First-principles data

compound & symmetry & system & theory & remark & result & experiment \\
\hline
monoclinic Zr2Ni7 & C2/m, no. 12 & - & r²SCAN & - & lattice parameter a 4.647 angstrom; b-axis lattice constant 8.155 angstrom; unit-cell parameter c 6.246 angstrom; density 8.663 g/cm^3; average distance from each atom to its closest neighbor 2.442 angstrom; lattice angle β of the conventional cell 106.1 deg & a = 4.698 Å (experimental cell quoted from ICSD 2778, on the paper's own axes) \\
hexagonal NbAuAl & P-6m2, no. 187 & Zn(Al) defect, 1 out of 12 & r²SCAN & - & lattice parameter a 4.383 angstrom; unit-cell parameter c 3.035 angstrom; mean dopant-site bond length (CN = 3) 2.540 angstrom; change in cell volume per atom -0.175 % & - \\
trigonal Ni6BSi2 & P31m, no. 157 & - & r²SCAN & - & lattice parameter a 6.069 angstrom; unit-cell parameter c 2.821 angstrom & - \\
monoclinic CuZnGaSe3 & Cm, no. 8 & In(Zn) defect, 1 out of 6 & r²SCAN & - & lattice parameter a 13.17 angstrom; b-axis lattice constant 4.062 angstrom; unit-cell parameter c 5.618 angstrom; mean dopant-site bond length (CN = 4) 2.616 angstrom; change in cell volume per atom 2.311 % & - \\
monoclinic NbSeI3 & C2/c, no. 15 & S(Se) defect, 1 out of 8 & r²SCAN+D3(BJ) & - & lattice parameter a 7.142 angstrom; b-axis lattice constant 14.02 angstrom; unit-cell parameter c 13.74 angstrom; mean dopant-site bond length (CN = 3) 2.380 angstrom; change in cell volume per atom -0.323 % & - \\
cubic NbPdCu4 & F-43m, no. 216 & Mo(Nb) defect, 1 out of 4 & r²SCAN & - & lattice parameter a 6.749 angstrom; mean dopant-site bond length (CN = 16) 2.822 angstrom; change in cell volume per atom -0.629 % & - \\
LaPt2Ga & Pnma & Pd substituting for Pt (5-fold site), 1 in 16 & r²SCAN & - & lattice parameter a 7.293 angstrom; b-axis lattice constant 4.263 angstrom; unit-cell parameter c 10.70 angstrom; mean dopant-site bond length (CN = 5) 2.641 angstrom; change in cell volume per atom -0.064 % & - \\
tetragonal ordered W0.5Mo0.5GeSi & P4/mmm, no. 123 & - & r²SCAN & - & lattice parameter a 3.263 angstrom; unit-cell parameter c 8.004 angstrom & - \\
Au3In4Sn2 & I-4m2 & - & r²SCAN & - & lattice parameter a 4.671 angstrom; unit-cell parameter c 19.95 angstrom & - \\
orthorhombic Sr2Ag4ZnSn3 & C222, no. 21 & Ba(Sr) defect, 1 out of 6 & PBEsol & - & lattice parameter a 6.526 angstrom; b-axis lattice constant 6.556 angstrom; unit-cell parameter c 11.20 angstrom; mean dopant-site bond length (CN = 16) 3.603 angstrom; change in cell volume per atom 0.905 % & - \\
monoclinic CrPd3Au2 & P2/m, no. 10 & - & PBEsol & - & lattice parameter a 3.958 angstrom; b-axis lattice constant 3.863 angstrom; unit-cell parameter c 6.271 angstrom & - \\
scheelite-type ScVO4 & I41/a & Sn substituting for V, 1 in 10 & r²SCAN & - & lattice parameter a 4.881 angstrom; unit-cell parameter c 10.61 angstrom; mean dopant-site bond length (CN = 4) 1.967 angstrom; change in cell volume per atom 1.124 % & - \\
orthorhombic K2HN3C3O3 & Cmcm, no. 63 & - & HSE06 & - & lattice parameter a 13.17 angstrom; b-axis lattice constant 6.627 angstrom; unit-cell parameter c 7.046 angstrom & a = 13.097, b = 6.627, c = 6.884 Å (293 K, diffraction, on the paper's own axes) \\
Ta2Ru3Co3 & P4mm & Ni substituting for Co (next to 4 Co, 4 Ru and 4 Ta), 1 in 12 & r²SCAN & - & lattice parameter a 3.757 angstrom; unit-cell parameter c 7.461 angstrom; mean dopant-site bond length (CN = 12) 2.633 angstrom; change in cell volume per atom 0.072 % & - \\
monoclinic Ag3PtF7 & Cm, no. 8 & - & PBEsol & - & lattice parameter a 8.629 angstrom; b-axis lattice constant 7.256 angstrom; unit-cell parameter c 5.977 angstrom & - \\
tetragonal ordered Hg0.5Zn0.5Se & P-4m2, no. 115 & - & r²SCAN & - & lattice parameter a 4.158 angstrom; unit-cell parameter c 5.995 angstrom & - \\
ReAl12 & Im-3 & In substituting for Al, 8.33% In & r²SCAN & - & lattice parameter a 7.574 angstrom; mean dopant-site bond length (CN = 11) 2.888 angstrom; change in cell volume per atom 3.739 % & - \\
MgV2O4 & I41/amd & Au substituting for Mg, 1 in 4 & r²SCAN & not the ground state & lattice parameter a 5.962 angstrom; unit-cell parameter c 8.534 angstrom; mean dopant-site bond length (CN = 4) 2.198 angstrom; change in cell volume per atom 2.688 % & - \\
orthorhombic TaCuGaAl & Pmmm, no. 47 & - & r²SCAN & - & lattice parameter a 3.789 angstrom; b-axis lattice constant 3.887 angstrom; unit-cell parameter c 3.959 angstrom & - \\
SrMg6Zn4 & P-6m2 & - & r²SCAN & - & lattice parameter a 7.744 angstrom; unit-cell parameter c 4.478 angstrom; density 3.534 g/cm^3; average distance from each atom to its closest neighbor 2.807 angstrom; average nearest-neighbor distance around Sr (CN = 18) 3.690 angstrom & - \\
cubic ScPdAuZn & F-43m, no. 216 & - & r²SCAN & - & lattice parameter a 6.420 angstrom & - \\
tetragonal TaMnIrRh & I-4m2, no. 119 & - & PBEsol & - & lattice parameter a 3.907 angstrom; unit-cell parameter c 7.440 angstrom & - \\
AuAs2F12 & P-1 & O substituting for F (site 5 of 6), 1 in 24 & r²SCAN+D3(BJ) & - & lattice parameter a 5.133 angstrom; b-axis lattice constant 5.089 angstrom; unit-cell parameter c 8.381 angstrom; ⟨d_NN⟩ at the dopant site 1.794 angstrom; change in cell volume per atom -1.514 % & - \\
monoclinic In7As3Sb4 & C2/m, no. 12 & Hg(In) defect (next to 1 As and 5 Sb), 1 out of 21 & r²SCAN & - & lattice parameter a 13.79 angstrom; b-axis lattice constant 4.136 angstrom; unit-cell parameter c 12.77 angstrom; mean dopant-site bond length (CN = 6) 3.012 angstrom; change in cell volume per atom -0.069 % & - \\